## sodium yttrium bismuth oxide Na2YBiO4 in P2/m
vdW-DF2 results
volume per atom: 15.3 Å3/atom

## SbSO in I4/mmm
DFT-LDA results
volume per atom: 16.9 Å3/atom

## Ba-Ag-In-Ga compound BaAgInGa2 in Imm2
DFT-LDA results
volume per atom: 23.0 Å3/atom

## YCd2PO6 in R-3
HISS results
volume per atom: 11.0 Å3/atom

## magnesium aluminum oxide MgAl2O4 in Cmcm
r2SCAN+D4 results
volume per atom: 8.5 Å3/atom
measured: MgAl2O4 (Fd-3m): volume 9.45 Å³/atom (diffraction)

## terbium thallium selenide TbTlSe2 in R-3m
HSE results
volume per atom: 29.6 Å3/atom

## CsGeP in P3m1
vdW-DF3-opt1 results
volume per atom: 28.2 Å3/atom

## magnesium titanium niobium oxide Mg2TiNbO6 in R3
r²SCAN results
volume per atom: 10.6 Å3/atom